Computed values

Mg₄HfSiO₈ [F4̄3m, no. 216] by PBEsol -> density 4.891 g/cm³, mean distance to the nearest neighbour 1.870 Å, lattice constant a 8.370 Å, mean distance from the Hf site to its 4 nearest neighbours 1.931 Å
ZrWSe4 [P4/mmm] by PBEsol -> density 7.807 g/cm³, mean distance to the nearest neighbour 2.695 Å, lattice constant a 4.446 Å, lattice constant c 6.358 Å, mean distance from the W site to its 8 nearest neighbours 2.676 Å
NbZrO₄ [P4̄m2, no. 115] by PBE -> density 6.165 g/cm³, mean distance to the nearest neighbour 2.059 Å, lattice constant a 3.594 Å, lattice constant c 5.175 Å, mean distance from the Nb site to its 4 nearest neighbours 2.044 Å
A15 Mo₃Si by PBE -> density 8.866 g/cm³, mean distance to the nearest neighbour 2.527 Å, lattice constant a 4.910 Å, mean distance from the Mo site to its 14 nearest neighbours 2.853 Å; vs experimental value: density 8.97 g/cm³ (A15, from lattice constants, X-ray), a = 4.888 Å (A15)
Pb₂NbTiO₆ [P4/mmm, no. 123] by PBE -> density 8.262 g/cm³, mean distance to the nearest neighbour 2.157 Å, lattice constant a 4.030 Å, lattice constant c 8.057 Å, mean distance from the Nb site to its 6 nearest neighbours 2.019 Å
MnGa₄ [Im3̄m, no. 229], (001) plane strained biaxially by +3.6% by PBEsol -> density 6.274 g/cm³, mean distance to the nearest neighbour 2.432 Å, shortest distance from Mn to its first shell of neighbours 2.432 Å, longest distance from Mn to its first shell of neighbours 2.432 Å, strain normal to the (001) plane -2.032 %
ZrCl₄ [P2/c, no. 13] by PBE+D3(BJ) -> density 2.808 g/cm³, lattice constant a 6.323 Å, lattice constant b 7.408 Å, lattice constant c 6.208 Å, β of the conventional cell 108.6 °, mean distance from the Zr site to its 6 nearest neighbours 2.501 Å; vs experimental value: density 2.8 g/cm³ (monoclinic), a = 6.361, b = 7.407, c = 6.256 Å (X-ray diffraction, on the paper's own axes)
Ge₃Sn₃N₈ [Cc, no. 9] by PBE -> density 5.467 g/cm³, mean distance to the nearest neighbour 1.909 Å, lattice constant a 8.752 Å, lattice constant b 15.03 Å, lattice constant c 6.340 Å, β of the conventional cell 91.00 °
ZrNb3O8 [Pmmm] by PBEsol -> density 5.758 g/cm³, mean distance to the nearest neighbour 2.026 Å, lattice constant a 3.017 Å, lattice constant b 6.869 Å, lattice constant c 6.928 Å, mean distance from the Nb site to its 6 nearest neighbours 2.049 Å
GaAlN2 [P3m1] by PBEsol -> density 4.740 g/cm³, mean distance to the nearest neighbour 1.911 Å, lattice constant a 3.147 Å, lattice constant c 10.18 Å, mean distance from the Ga site to its 4 nearest neighbours 1.938 Å
Mo₃WSe₈ [Imm2, no. 44] by r2SCAN+rVV10 -> density 7.363 g/cm³, mean distance to the nearest neighbour 2.531 Å, lattice constant a 3.309 Å, lattice constant b 26.25 Å, lattice constant c 5.731 Å, mean distance from the Se site to its 3 nearest neighbours 2.532 Å
tetragonal HfO₂, external pressure of 9 GPa by r2SCAN -> density 11.10 g/cm³, mean distance to the nearest neighbour 2.048 Å, shortest distance from Hf to another atom 2.048 Å; vs experimental value: HfO2 (phase not stated) at ambient pressure: density 10.01 g/cm³
BAs [P6₃/mmc, no. 194] by rev-vdW-DF2 -> density 3.863 g/cm³, mean distance to the nearest neighbour 1.958 Å, lattice constant a 3.392 Å, mean distance from the As site to its 3 nearest neighbours 1.958 Å; vs experimental value: BAs (F-43m): density 5.22 g/cm³
Al₂SeS [Pmn2₁, no. 31] by PBE -> density 2.679 g/cm³, mean distance to the nearest neighbour 2.358 Å, lattice constant a 3.752 Å, lattice constant b 5.814 Å, lattice constant c 9.375 Å, mean distance from the Al site to its 4 nearest neighbours 2.443 Å
BaMnPBi [I4/mmm, no. 139] by PBEsol -> density 6.856 g/cm³, mean distance to the nearest neighbour 2.832 Å, lattice constant a 4.284 Å, lattice constant c 22.82 Å, mean distance from the Bi site to its 4 nearest neighbours 3.029 Å
TiVCN [R3m, no. 160] by r2SCAN -> density 5.579 g/cm³, mean distance to the nearest neighbour 2.085 Å, lattice constant a 2.967 Å, lattice constant c 14.62 Å, mean distance from the V site to its 6 nearest neighbours 2.086 Å
MgAl [Fd3̄m, no. 227] by PBEsol -> density 2.236 g/cm³, mean distance to the nearest neighbour 2.914 Å, lattice constant a 6.730 Å, mean distance from the Mg site to its 8 nearest neighbours 2.914 Å
ferroelectric LiTaO₃ [R3c, no. 161], input structure in space group R3c by PBE -> density 7.225 g/cm³, mean distance to the nearest neighbour 1.956 Å, lattice constant a 5.193 Å, lattice constant c 13.93 Å, shortest distance from Ta to another atom 1.929 Å; vs experimental value: density 7.45 g/cm³ (trigonal, single crystal, 298 K), a = 5.153, c = 13.767 Å (powder XRD)
Pb₂SeTe [P3m1, no. 156] by PBEsol -> density 6.696 g/cm³, mean distance to the nearest neighbour 3.002 Å, lattice constant a 5.280 Å, lattice constant c 6.379 Å, mean distance from the Pb site to its 4 nearest neighbours 3.049 Å
Sc2Ru2AsP [P-6] by LDA -> density 7.389 g/cm³, mean distance to the nearest neighbour 2.523 Å, lattice constant a 6.481 Å, lattice constant c 7.376 Å, mean distance from the Sc site to its 15 nearest neighbours 2.971 Å
GeO₂ [I4̄m2, no. 119] by PBE -> density 3.260 g/cm³, lattice constant a 9.127 Å, lattice constant c 5.119 Å; vs experimental value: GeO2 (rutile, P42/mnm): density 6.286 g/cm³ (293 K, X-ray)
Nb₃TaO₈ [Cmmm, no. 65] by r2SCAN -> density 6.876 g/cm³, mean distance to the nearest neighbour 1.997 Å, lattice constant a 6.859 Å, lattice constant b 6.969 Å, lattice constant c 5.938 Å
Sr3NbZr2O9 [P4/mmm] by PBE -> density 5.329 g/cm³, mean distance to the nearest neighbour 2.228 Å, lattice constant a 4.135 Å, lattice constant c 12.43 Å, mean distance from the Zr site to its 6 nearest neighbours 2.079 Å
GdRh₅ [P6/mmm, no. 191] by PBEsol -> density 11.32 g/cm³, mean distance to the nearest neighbour 2.656 Å, lattice constant a 5.165 Å, lattice constant c 4.266 Å, mean distance from the Rh site to its first shell of neighbours 2.596 Å; vs experimental value: a = 5.168, c = 4.306 Å (CaZn5 type, low-temperature form, X-ray diffraction)
SrPdCdCu [F4̄3m, no. 216] by PBEsol -> density 7.609 g/cm³, mean distance to the nearest neighbour 2.971 Å, lattice constant a 6.861 Å, mean distance from the Sr site to its 8 nearest neighbours 2.971 Å
ZnIn₂S₄ [Aem2, no. 39] by r2SCAN -> density 4.158 g/cm³, mean distance to the nearest neighbour 2.399 Å, lattice constant a 7.770 Å, lattice constant b 7.787 Å, lattice constant c 11.18 Å; vs experimental value: ZnIn2S4 (layered hexagonal): density 4.38 g/cm³
ReC2 [P63/mmc] by r2SCAN -> density 11.94 g/cm³, lattice constant a 3.174 Å, lattice constant c 6.703 Å, mean distance from the C site to its 3 nearest neighbours 2.117 Å
Sc₂MnSe₄ [Fd3̄m, no. 227], uniaxially strained by -3% along [001] by PBEsol -> density 4.673 g/cm³, mean distance to the nearest neighbour 2.528 Å, shortest distance from Sc to its first shell of neighbours 2.669 Å, longest distance from Sc to its first shell of neighbours 2.687 Å, mean transverse strain 1.198 %
CdHg₄Te₅ [I4̄m2, no. 119] by PBE -> density 6.980 g/cm³, mean distance to the nearest neighbour 2.882 Å, lattice constant a 4.725 Å, lattice constant c 33.09 Å, mean distance from the Te site to its 4 nearest neighbours 2.884 Å
Sn [Ia-3] by PBEsol -> density 6.284 g/cm³, mean distance to the nearest neighbour 2.850 Å, lattice constant a 7.947 Å, mean distance from the Sn site to its 4 nearest neighbours 2.851 Å; vs experimental value: Sn (white tin (β, body-centred tetragonal), I41/amd): density 7.3 g/cm³
Pb₂ZrHfO₆ [P4/mmm, no. 123] by PBEsol -> density 9.228 g/cm³, mean distance to the nearest neighbour 2.228 Å, lattice constant a 5.834 Å, lattice constant c 4.125 Å, mean distance from the Hf site to its 6 nearest neighbours 2.055 Å
TaMnFe₄ [P6̄m2, no. 187] by PBEsol -> density 10.49 g/cm³, mean distance to the nearest neighbour 2.448 Å, lattice constant a 4.682 Å, lattice constant c 7.656 Å, mean distance from the Ta site to its 16 nearest neighbours 2.779 Å